Within r2SCAN meta-GGA, ordered In₀.₂₅Al₀.₇₅Sb [P3m1] (under biaxial strain of +1% in the (11-20) plane) is found to have a calculated band gap of 0.93 eV. CuAl2-type Ta₂Ni was studied in r2SCAN meta-GGA (remark: without LO-TO splitting), where its highest optical phonon frequency at Γ equals 346 cm-1. In5P2As2Sb [Cm] (+0.8% uniaxial strain along [100]) was studied in GFN1-xTB (tight binding), where its total energy per atom referenced to zero strain equals 0.302 meV per atom and its uniaxial normal stress (compression negative) equals 0.430 GPa. Within r2SCAN meta-GGA, delafossite copper scandium oxide [R-3m] is found to have an average volume per atom of 12.8 Å3/atom. As measured, it has a volume of 12.75 Å³/atom (diffraction). MoPtZn [P4mm] was studied in AM05, where its average volume per atom equals 14.5 Å3/atom. Within HSE06 hybrid DFT, Ca₂MgPd₂ [Immm] (remark: without LO-TO splitting) is found to have a highest optical phonon frequency at Γ of 272 cm-1. SnS2 [Fd-3m] (+1.8% shear strain between [001] and [110]) was studied in r2SCAN meta-GGA, where its ⟨d_NN⟩ equals 2.575 Å, its minimum distance from Sn to its nearest neighbors equals 2.570 Å and its d_max from Sn to its first coordination shell equals 2.586 Å. Within r2SCAN meta-GGA, Li₂CdSiTe₄ [I-42m] is found to have a formation energy per atom of -0.63 eV atom⁻¹. MgYCu2Ga2 [P-3m1] was studied in WC, where its calculated band gap equals 0.00 eV. B₄N₃As [P3m1] was studied in BLYP, where its electronic density of states near the Fermi level (within about 0.2 eV) equals 0.122 states/eV per atom. Within DD-r2SCANH, KRhS₂ [P-3m1] is found to have a calculated lowest direct bandgap of 2.253 eV. Within optB88-vdW, Sr₆Ag₃AlSn₂ [C2] (remark: doubtful: it includes the strain energy of another functional's geometry) is found to have an excess enthalpy over a mechanical mixture of Amm2 Sr₂AgAl and Amm2 Sr₂AgSn of -4.021 meV per atom. Within DFT (PBEsol), LaRh₂AsP [I4mm] is found to have a ρ(300 K) of 76.2 μΩ·cm. Within DFT-LDA, HgTl₂ClF [I-4m2] is found to have a calculated band gap of 0.82 eV. Y₃InO [Pm-3m] was studied in AM05, where its average volume per atom equals 21.1 Å3/atom. Within DFT (PBEsol), K₂Ba₂BiSb [P-4m2] (under biaxial strain of -0.75% in the (100) plane) (remark: without LO-TO splitting) is found to have a highest optical phonon frequency at Γ of 128 cm-1.